Calculated properties

| Compound | Space group | Case | experiment | Theory | Remark | Result |
|---|---|---|---|---|---|---|
| SrPdNiGa5 | Imm2 | (010) surface, 14.2 Å film | - | HSE06 hybrid DFT | - | work function 3.85 eV |
| MgPdAuZn | - | (110)-oriented film, approximately 13 Å thick, with Ag on the outermost Au sites | - | GGA-PBEsol | - | theoretical band gap 0.00 eV |
| Zn7S6Te | P1 | P substituting for S (site 5 of 6), 1 in 12 | - | PET-OMat-S+D3(BJ) (machine-learned potential) | - | substitution energy 1.95 eV |
| Nb<sub>3</sub>Ru<sub>4</sub>In | R-3m, No. 166 | vanadium-for-niobium substitution (8-fold site), 1-in-12 replacement | - | r2SCAN meta-GGA | - | lattice constant a 4.467 Å; lattice constant c 21.95 Å; mean distance from the doped site to its 8 nearest neighbours 2.721 Å; change in volume per atom -0.518 % |
| Sr2Cu3AuSn4 | P1 | - | - | GGA-PBEsol | - | density of states within about 0.4 eV of the Fermi level 0.380 states/eV per atom; energy of mixing from SrCu2Sn2 and SrAu2Sn2 in the C2/m structure -0.115 meV/atom |
| LiAlSe2 | I-42d | - | LiAlSe2 (Pna21): band gap = 3.6 eV (powder, optical band gap) | BEEF-vdW | - | theoretical band gap 3.08 eV |
| Hf3ZrCo4Ni4Zn4 | P-43m | - | - | HSE06 hybrid DFT | - | theoretical band gap 0.00 eV |
| ZrTi<sub>2</sub>Se<sub>6</sub> | - | V<sub>Se</sub> (q = 0) center (next to 1 Ti and 2 Zr) in a sheet, pure-element reservoirs, 27-atom supercell | - | HSE06 hybrid DFT | doubtful: it includes the strain energy of another functional's geometry | defect formation energy 2.86 eV |
| Al<sub>6</sub>Sb<sub>5</sub>As | P-62m, No. 189 | - | - | MACE-MPA-0 (machine-learned potential) | - | volume 22.7 Å³/atom |
| NbCoNiAl | F-43m, No. 216 | - | - | PBEsol+SOC | - | theoretical band gap 0.00 eV |
| PtNi<sub>5</sub> | P4/mmm, No. 123 | (110) facet, film thickness 7.3 Å | - | r²SCAN+rVV10 | - | net moment 0.70 μB/atom |
| Ti<sub>3</sub>Ir<sub>2</sub>NiGa<sub>2</sub>Si | Amm2, No. 38 | - | - | GGA-PBEsol | - | volume 14.1 Å³/atom |
| rhombohedral graphite (carbon) | - | P<sub>C</sub> center, 1-in-50 replacement | - | HSE06 hybrid DFT | doubtful | net spin moment of the cell 0.000 μB; largest spin moment on one atom 0.000 μB |
| Au<sub>12</sub>ZnCu<sub>3</sub> | Im-3m, No. 229 | - | - | r2SCAN meta-GGA | - | energy of formation -0.05 eV/atom |
| Ba2TiNbO6 | Fm-3m | Pt substituting for Ti, 1 in 4 | - | HSE06 hybrid DFT | doubtful: a missing or small moment may come from starting with too little spin, or none | density of states within about 0.4 eV of the Fermi level 0.162 states/eV per atom |
| Sr<sub>4</sub>Mg<sub>5</sub>La | P4/mmm, No. 123 | (110) facet, film thickness 8.6 Å | - | GGA-PBEsol | - | work function 2.90 eV |
| FeCo<sub>4</sub>Ir<sub>7</sub> | P2/m, No. 10 | - | - | PET-OMat-S (machine-learned potential) | - | shear modulus (Hill average) 148.4 GPa; Young's modulus (Hill average) 362.6 GPa; highest zone-centre vibration of the computed cell 243.2 cm⁻¹; energy of mixing from Fe5Ir7 and Co5Ir7 in the Cmmm structure -3.545 meV/atom; Poisson's ratio (Hill average) 0.222; longitudinal speed of sound in a polycrystal 4.899 km/s |
| UPtAl | P-62m, No. 189 | Sn<sub>Al</sub> center, 1-in-9 replacement | - | HSE06 hybrid DFT | - | density of states within about 0.4 eV of the Fermi level 0.402 states/eV per atom; spin polarisation near the Fermi level 9.83 %; net spin moment of the cell 21.06 μB; largest spin moment on one atom 2.039 μB |
| CrZrTaC<sub>3</sub> | Imm2, No. 44 | (010) facet, film thickness 6.7 Å | - | r2SCAN meta-GGA | - | mean distance to the nearest neighbour 2.160 Å; distance between the film's outermost nuclei 4.546 Å; shortest distance between two atoms 2.056 Å |
| Cs<sub>2</sub>SiH<sub>2</sub>F<sub>4</sub> | C2/m, No. 12 | - | - | optB88-vdW | - | volume 16.7 Å³/atom |
| CaPS<sub>3</sub> | - | V<sub>P</sub> (q = 0) center in a sheet, supercell size: 40 atoms | - | HISS | doubtful | ionization energy 5.24 eV |
| CaTaNbRu<sub>3</sub> | I4/mmm, No. 139 | - | - | HSE06 hybrid DFT | - | theoretical band gap 0.00 eV |
| CaAgO<sub>2</sub> | C2/m, No. 12 | - | - | r2SCAN meta-GGA | - | mean distance from Ca to its 6 nearest neighbours 2.399 Å |
| Fe4ZnGa | C2/m | (100) surface, 3.5 Å film | - | r2SCAN meta-GGA | - | density of states within about 0.2 eV of the Fermi level 0.832 states/eV per atom; spin polarisation near the Fermi level -51.21 %; largest spin moment on one atom 3.068 μB |